First-principles data

compound; symmetry; case; method; volume [Å^3/atom]; experiment
RuSnPd2Te6; R-3m; -; r2SCAN+rVV10; 25; -
RuBiAgO4; Pmna; -; r2SCAN+rVV10; 14; -
TaInTl2S5; P2_1; -; r²SCAN; 24; -
Si4SO10; C2; -; r2SCAN+rVV10; 15; -
Zr3O; P6_222; -; GGA-PBEsol; 17; Zr3O (R-3c): volume = 17.83 Å³/atom (diffraction)
Sn3CoSc5; P6_3/mcm; -; r²SCAN; 22; -
Mg2SrO3; Pmmn; -; r2SCAN+rVV10; 13; -
La2Sn2O5; P21/m; -; r2SCAN+rVV10; 17; -
AlNi2Ba; Cmme; without spin polarization; r²SCAN; 25; -
FeBSe3; Pnnm; -; r2SCAN+rVV10; 16; -
BiSbF; P1; -; r2SCAN+rVV10; 24; -
MnGeO4; P4_2/m; -; r²SCAN; 9; -
Ga2SiTe5; P4_2/m; -; r2SCAN+rVV10; 32; -
BeW2CN2; R3m; -; r²SCAN; 9; -
ScAg2Cl7; P-1; -; r2SCAN+rVV10; 24; -
SnAlO2; I4/mmm; -; r2SCAN+rVV10; 18; -